Within LDA, YGaN2 (Cm) is found to have a calculated minimum vertical band gap of 1.449 eV.
B2NAs (Amm2) was studied in r2SCAN+D3(BJ), where its lattice parameter along the a axis equals 7.216 Å, its b equals 2.914 Å, its unit-cell parameter c equals 15.52 Å, its density equals 3.374 g/cm3 and its average nearest-neighbor distance ⟨dNN⟩ equals 1.607 Å.
Within PET-OMat-S (machine-learned potential), BaSrHf2O6 (Fm-3m) is found to have a vL (polycrystal) of 6.142 km s⁻¹, a S-wave velocity of the polycrystalline material of 3.579 km s⁻¹ and a Debye characteristic temperature from elastic data of 484.7 K.
Within GGA-PBEsol, a sheet of BiSb3Se2Te4 (+0.8% uniaxial strain in its plane, at right angles to a shortest lattice vector) is found to have an E_vac − E_VBM of 5.04 eV.
Within r²SCAN, Cd7MgSe8 (P3m1) is found to have a volume per atom of 28.6 Å³ per atom.
Na₂FeCdAs₂ (P-4m2, #115) (nonmagnetic calculation) was studied in r²SCAN (remark: doubtful: it includes the strain energy of another functional's geometry), where its energy difference E − E(FM start) equals 1685 meV per Fe atom.
Within GGA-PBE, LiPO₂ (R-3m, #166) is found to have a calculated Eg of 0.62 eV.
Sn3Ge5 (P3m1) was studied in GGA-PBE, where its lattice parameter along the a axis equals 4.299 Å, its unit-cell parameter c equals 14.22 Å, its density equals 5.248 g/cm3 and its average nearest-neighbor distance ⟨dNN⟩ equals 2.613 Å.
Within GGA-PBEsol, a free-standing 2D crystal of BiSbSe₃ is found to have a lowest zone-centre optic mode frequency (negative when imaginary) of 46.24 cm-1.
Within r²SCAN, MgMnSeTe (Pmm2, #25) is found to have a me* of 0.48 mₑ.
Within GLLB-SC, ZrSiC₂ (R3m, #160) (ε_biax = +2.4% in the (0001) plane) is found to have a calculated Eg of 2.23 eV.
Within LDA, HfSi₃O₈ (C2/m, #12) (constrained to the GeSi₃O₈ lattice) is found to have an average nearest-neighbor distance ⟨dNN⟩ of 1.752 Å and an average nearest-neighbor distance at the 6-coordinate Hf site of 1.968 Å.
Within SevenNet-l3i5 (machine-learned potential), RuIrGeSi (P4mm, #99) (ε_biax = +0.5% in the (001) plane) is found to have a lowest zone-centre optic mode frequency (negative when imaginary) of -36.92 cm-1.
La2ScAlO6 (R-3) (+1% biaxial strain in the (0001) plane) was studied in GGA-PBEsol, where its lattice parameter along the a axis equals 5.612 Å, its unit-cell parameter c equals 13.27 Å, its density equals 6.136 g/cm3, its average nearest-neighbor distance ⟨dNN⟩ equals 2.036 Å, its shortest center-to-vertex distance in the La coordination polyhedron equals 2.410 Å and its longest La–X distance (X = first-shell neighbor) equals 2.410 Å.
Within HSEsol, ordered Cd₀.₄Zn₀.₆Se₀.₈Te₀.₂ (Imm2, #44) ((001) in-plane biaxial strain of +3%, no out-of-plane cell relaxation) is found to have a calculated minimum vertical band gap of 1.144 eV.
In₂AlP₃ (I-4m2, #119) was studied in r²SCAN, where its density equals 4.063 g/cm3, its average nearest-neighbor distance ⟨dNN⟩ equals 2.467 Å, its lattice parameter along the a axis equals 4.066 Å, its unit-cell parameter c equals 17.28 Å and its average nearest-neighbor distance at the 4-coordinate P site equals 2.493 Å.
Within PET-OMAD-S (machine-learned potential), W₂TeO₉ (P-3m1, #164) is found to have a B0 of 217 GPa.
Within mBJ, NaNbO₃ (R3c, #161) (remark: doubtful) is found to have a harmonic mean of the directional hole effective masses of 3.972 mₑ.
Within GGA-PBEsol, Ba₂MnMoO₆ (Fm-3m, #225) ((001) in-plane biaxial strain of +4.5%, no out-of-plane cell relaxation) is found to have a highest spin moment of any atom of 4.242 μ_B and a mean in-plane normal stress in the tension-positive convention of 6.682 GPa. Experimentally, unstrained Ba2MnMoO6 (cubic rock-salt-ordered double perovskite, Fm-3m) has an ordered moment of 4.04 μB (powder, for Mn, neutron diffraction).
NbO₂ (P4₂/mnm, #136) (constrained to the TiO₂ lattice) was studied in GGA-PBE, where its average nearest-neighbor distance ⟨dNN⟩ equals 1.939 Å and its average nearest-neighbor distance at the 6-coordinate Nb site equals 1.982 Å.
Within GGA-PBE, V₂NbN₃ (P-3m1, #164) (remark: doubtful: it includes the strain energy of another functional's geometry) is found to have a heat of formation of -0.95 eV atom⁻¹.
ordered Sn₀.₂₅Ge₀.₇₅O₂ (Immm, #71) (+2.4% [010] uniaxial strain) was studied in rigid-ion Morse (force field), where its E_strained − E_unstrained equals 6.740 meV atom⁻¹ and its σ_uniaxial (tensile > 0) equals 8.732 GPa.
Within PBE+D3(BJ), AuCuSn2 (Pnnm) (+1.5% biaxial strain in the (100) plane) is found to have a calculated Eg of 0.00 eV.
Within SevenNet-0 (machine-learned potential), Ti₄AlSiC₂ (Pm, #6) (at p = 5 GPa) is found to have a volume per atom of 12.8 Å³ per atom.
Within MACE-MPA-0 (machine-learned potential), Ge2Sc2SeTe4 (Cm) (remark: without LO-TO splitting) is found to have a highest optical phonon frequency at Γ of 196 cm-1.
VWN2 (R-3m) was studied in PW91 (remark: doubtful), where its calculated Eg equals 0.00 eV.
TaWSe₄ (P-6m2, #187) (+1.5% [11-20] uniaxial strain) was studied in LDA, where its density of electronic states g(E) within roughly 0.2 eV on either side of the Fermi level equals 0.427 states/eV per atom.
Mg₅Zn₂O₇ (I4/mmm, #139) was studied in GGA-PBEsol, where its harmonic mean of the directional hole effective masses equals 0.859 mₑ.
ordered CdS₀.₅Se₀.₅ (R3m, #160) was studied in Stillinger-Weber (force field), where its lowest zone-centre optic mode frequency (negative when imaginary) equals 84.74 cm-1.
Within revPBE, a free-standing 2D crystal of BiSbI₆ (uniaxially strained by +2% along a shortest lattice vector) is found to have a CBM depth below vacuum of 4.09 eV.
MgCdZnO₃ (Cm, #8) (+3% [001] uniaxial strain, lateral dimensions fixed) was studied in GGA-PBEsol, where its E_strained − E_unstrained equals 4.766 meV atom⁻¹ and its σ_uniaxial (tensile > 0) equals 4.123 GPa.
ordered ZnS₀.₈Se₀.₂ (Cm, #8) was studied in MACE-MPA-0 (machine-learned potential), where its lowest zone-centre optic mode frequency (negative when imaginary) equals 68.06 cm-1.